Computed values

Crystal; Symmetry; System; Functional; Remark; Result; measured
orthorhombic rubidium triiodide; Pnma; sodium dopant on a rubidium site, 1 out of 8; optB88-vdW; -; "computed widest gap near the Fermi level 1.753 eV; computed gap between filled and empty levels 1.753 eV"; -
monoclinic BiAs₃S₆; P2₁/m; tellurium dopant on a sulfur site (site 1 of 6), 1 out of 24; PBEsol0; -; "computed widest gap near the Fermi level 1.830 eV; computed gap between filled and empty levels 1.830 eV"; -
scheelite-type BaWO4; I41/a; Ca substituting for Ba, 1 in 8; HSE06; -; "computed widest gap near the Fermi level 6.215 eV; computed gap between filled and empty levels 6.215 eV"; -
hexagonal potassium scandium oxide (KScO₂); P6₃/mmc; nitrogen dopant on an oxygen site, 1 out of 16; r2SCAN; -; "computed widest gap near the Fermi level 2.388 eV; computed gap between filled and empty levels 0.907 eV"; -
monoclinic magnesium tin zinc oxide (MgSn₃Zn₄O₈); Pm; nitrogen dopant on an oxygen site (site 8 of 8), 1 out of 16; HSE06+D3(BJ); doubtful: the cell isn't fully relaxed; "computed widest gap near the Fermi level 1.285 eV; computed gap between filled and empty levels 1.285 eV; net spin moment of the cell 1 μB; largest spin moment on one atom 0.121 μB"; -
rhombohedral ordered MgSe₀.₂₅Te₀.₇₅; R3m; -; HSE06; -; "computed widest gap near the Fermi level 2.796 eV; computed gap between filled and empty levels 2.796 eV"; -
trigonal CsKSeF₆; P312; -; mBJ; -; "computed widest gap near the Fermi level 5.399 eV; computed gap between filled and empty levels 5.399 eV"; -
K2PbHfSe4; P2/m; -; HSE06; -; "computed widest gap near the Fermi level 1.172 eV; computed gap between filled and empty levels 1.172 eV"; -
delafossite silver indium oxide; R-3m; antimony dopant on an indium site, dopant: Sb, 7.69%; r2SCAN; -; "computed widest gap near the Fermi level 0.427 eV; computed gap between filled and empty levels 0.000 eV"; undoped AgInO2 (3-layer polytype, R-3m): band gap = 2.05 eV (powder, diffuse reflectance)
orthorhombic strontium zinc sulfide (Sr₂ZnS₃); Pnma; arsenic dopant on a sulfur site (site 2 of 3), 1 out of 24; DD-r2SCANH; doubtful; computed widest gap near the Fermi level 1.791 eV; -
orthorhombic rubidium silver vanadium selenide (Rb₂AgVSe₄); Fddd; tungsten dopant on a vanadium site, 1 out of 4; HSE06; doubtful; computed widest gap near the Fermi level 1.429 eV; -
orthorhombic magnesium vanadium oxide (MgVO₃); Cmcm; antimony dopant on a magnesium site, dopant: Sb, 12.5%; HSE06; doubtful; computed widest gap near the Fermi level 1.399 eV; -
orthorhombic Cd₂Zn₄S₃Se₃; Pmm2; bismuth dopant on a selenium site (site 2 of 3), 1 out of 6; r2SCAN; -; "computed widest gap near the Fermi level 0.644 eV; computed gap between filled and empty levels 0.000 eV"; -
tetragonal zircon bismuth vanadium tetraoxide; -; phosphorus dopant on a vanadium site, dopant: P, 12.5%; HISS; -; "computed widest gap near the Fermi level 4.615 eV; computed gap between filled and empty levels 4.615 eV"; -
rhombohedral iridium aluminum fluoride (IrAlF₆); R-3; neutral missing aluminum atom, 32 atoms per supercell; LDA; doubtful; computed widest gap near the Fermi level 0.966 eV; -
monoclinic IrS₂O₈; C2/m; fluorine dopant on an oxygen site (site 1 of 3), 1 out of 24; r2SCAN+D3(BJ); -; "computed widest gap near the Fermi level 1.775 eV; computed gap between filled and empty levels 0.000 eV"; -
orthorhombic distrontium stannate; Cmce; arsenic dopant on an oxygen site (4-fold site), 1 out of 16; DD-RSH-CAM; doubtful: a hybrid seldom loses a moment, so this one has probably kept a false state from its start; "computed widest gap near the Fermi level 1.947 eV; computed gap between filled and empty levels 0.000 eV; net spin moment of the cell 0.000 μB; largest spin moment on one atom 0.000 μB"; undoped Sr2SnO4 (Cmce): optical gap = 4.6 eV (roughly, at an unstated temperature, by optical absorption)
Fr2AgInCl6; Fm-3m; -; optB88-vdW; -; "computed widest gap near the Fermi level 1.032 eV; computed gap between filled and empty levels 1.032 eV"; -
hexagonal lanthanum zinc nitride (LaZn₃N₃); P6₃/mmc; neutral missing lanthanum atom, 42 atoms per supercell; PBEsol; -; "computed widest gap near the Fermi level 1.090 eV; computed gap between filled and empty levels 0.000 eV"; -
monoclinic calcium aluminum phosphide (Ca₃Al₂P₄); C2/c; lead dopant on an aluminum site, 1 out of 8; DSH; -; "computed widest gap near the Fermi level 0.789 eV; computed gap between filled and empty levels 0.705 eV; net spin moment of the cell 1 μB; largest spin moment on one atom 0.122 μB"; -
chalcopyrite magnesium germanium diphosphide; -; fluorine dopant on a phosphorus site, 1 out of 20; HSE06; -; "computed widest gap near the Fermi level 1.428 eV; computed gap between filled and empty levels 1.428 eV"; undoped MgGeP2 (sphalerite, F-43m): band gap = 2.0 eV
Hf2N2Se; P63/mmc; P substituting for N, 1 in 16; rev-vdW-DF2; -; "computed widest gap near the Fermi level 0.252 eV; computed gap between filled and empty levels 0.252 eV"; -
spinel ZnGa2O4; Fd-3m; Bi substituting for Zn, 1 in 4; LDA; -; "computed widest gap near the Fermi level 1.451 eV; computed gap between filled and empty levels 0.000 eV"; -
Ga6PAs5; R3; neutral P-on-As antisite (site 1 of 3), 24-atom cell; LDA; -; "computed widest gap near the Fermi level 0.452 eV; computed gap between filled and empty levels 0.452 eV"; -